Computed values

Formula; Space group; Case; experiment; Method; Volume per atom [Å³/atom]
Sr3Mg2O5; #71; -; -; r2SCAN; 15
La3SbO7; #63; -; -; r2SCAN+rVV10; 15
TmIn2Sn; #123; -; -; r2SCAN; 24
Ga2Te3; #44; -; -; r2SCAN+rVV10; 31
CdP2; Pna21; -; volume = 23.07 Å³/atom (diffraction); HSE06; 23
Pr2Al3Si; #25; -; -; r2SCAN; 23
Mg2Cd3In6; #2; -; -; r2SCAN; 24
Cu8In7RhSe8S8; #5; -; -; r2SCANh; 22
Ti2Mn4Al3; #164; -; -; r2SCAN; 14
Ca2Ga2O2Se3; P-3m1; -; -; r2SCAN; 21
Ca24Ru5ReO36; P-3; -; -; r2SCAN; 13
Zn2Sn2BiP3; C2; -; -; r2SCAN+rVV10; 25
kesterite Cu2ZnSiTe4; -; -; -; HSE06+D3; 26
BaCO2; #44; -; -; r2SCAN; 19
LuAl7C32N16H32Br24; C2; -; -; r2SCAN+D4; 16
BaMgF4; #36; -; volume = 14.44 Å³/atom (100 K, diffraction); r2SCAN; 14
SnGe4Te4Se; #160; -; -; vdW-DF-cx; 27
rutile ZnF2; #136; spin-unpolarized; ZnF2 (P42/mnm): volume = 11.56 Å³/atom (diffraction); r2SCAN+rVV10; 11
Gd2Ni2In; #65; -; -; r2SCAN; 21
Bi3InS6; R3m; -; -; r2SCAN; 26
Cs3Fe2F9; P63/mmc; -; volume = 18.45 Å³/atom (diffraction); r2SCAN+U; 18
Mg2Sc3CrS8; #166; -; -; r2SCAN; 21
MoFeSi; Pnma; -; -; r2SCAN; 13
Pb4(CO3)I6·H2O; #11; -; -; r2SCAN+rVV10; 25
Cd8Zn3RuTe12; P1; -; -; r2SCAN; 33
Ca2Pd2Si; #15; -; -; r2SCAN+rVV10; 21
In5As3Se3; #157; -; -; r2SCAN; 30
Sb4(PO4)3(SO4); Cm; -; -; vdW-DF-cx; 14
NiSn7Ge16O48; C2; -; -; HSEsol; 13
Pd3Au2; #11; -; -; r2SCAN; 16
CsWCl6; #15; -; volume = 28.68 Å³/atom (diffraction); r2SCAN; 30
Ba3CdTa2O9; P-3m1; -; -; r2SCAN; 15